Simulation summary

r2SCAN0 predicts that TlBiS2 (R-3m) has a calculated minimum vertical gap between the valence and conduction bands of 1.74 eV. Measurements on it find a band gap of 0.4 eV.
revTPSS gives KI (Fm-3m) a calculated minimum vertical gap between the valence and conduction bands of 4.27 eV. Experiment gives it a band gap of 6.3 eV (direct).
HISS predicts that Na₃VB₆O₁₃ (P2₁2₁2₁, no. 19) (r²SCAN-relaxed geometry) has a calculated minimum vertical gap between the valence and conduction bands of 5.94 eV.
r2SCANh gives fluorite TbO2 (Fm-3m) (4f electrons in the valence) a calculated minimum vertical gap between the valence and conduction bands of 2.21 eV. In the lab, it shows an optical gap of 2.0 eV (for charge transfer from O 2p to Tb 4f, at an unstated temperature, by diffuse reflectance).
G0W0@r2SCAN, plus r2SCAN's shift by spin-orbit coupling gives half-Heusler LiCdP (F4̄3m, no. 216) (r²SCAN-relaxed geometry) a calculated minimum vertical gap between the valence and conduction bands of 1.43 eV. Experiment gives it a band gap of 1.3 eV (half-Heusler).
r2SCAN0 predicts that Ba₃P₃O₁₀Cl (Pca2₁, no. 29) has a calculated minimum vertical gap between the valence and conduction bands of 8.18 eV.
evGW0 predicts that chalcopyrite LiGaTe₂ (r2SCAN+rVV10 optimized structure) has a calculated minimum vertical gap between the valence and conduction bands of 3.19 eV. Experiment gives it a band gap of 2.31 eV (chalcopyrite).
PBE0 gives EuZn₂P₂ (P3̄m1, no. 164) a calculated minimum vertical gap between the valence and conduction bands of 2.04 eV.
r2SCANh predicts that BaSn₂S₅ (Pccn, no. 56) has a calculated minimum vertical gap between the valence and conduction bands of 2.70 eV.
HSE06 gives MnBr2 (P-3m1) a calculated minimum vertical gap between the valence and conduction bands of 4.76 eV. When MnBr2 (P-3m1) is measured, the band gap is 5.1 eV (film, 2 layers, 1.7 K, scanning tunnelling spectroscopy).
evGW0 gives alpha-MgH2 (P42/mnm) (on the r2SCAN structure) a calculated minimum vertical gap between the valence and conduction bands of 7.61 eV.
an optimally tuned hybrid with spin-orbit coupling predicts that NaBaP3O9 (P212121) (on the r2SCAN structure) has a calculated minimum vertical gap between the valence and conduction bands of 9.71 eV.
r2SCAN0 predicts that Cs₂ZnGe₃Se₈ (P2₁2₁2₁, no. 19) (r2SCAN+rVV10 optimized structure) has a calculated minimum vertical gap between the valence and conduction bands of 3.19 eV. In experiments on it, the band gap is 2.31 eV (orthorhombic).
G0W0@PBE gives KH3Se2O6 (Pbcn) (on the r2SCAN+rVV10 structure) a calculated minimum vertical gap between the valence and conduction bands of 7.32 eV. In the lab, KH3Se2O6 (Pbcn) shows an optical gap of 4.9 eV (single crystal, 298 K, approximate value, optical absorption edge).
HSE06+D3 predicts that NaCl-type YbS has a calculated minimum vertical gap between the valence and conduction bands of 0.96 eV.
QSGW gives cubic BSb (r²SCAN-relaxed geometry) a calculated minimum vertical gap between the valence and conduction bands of 3.48 eV.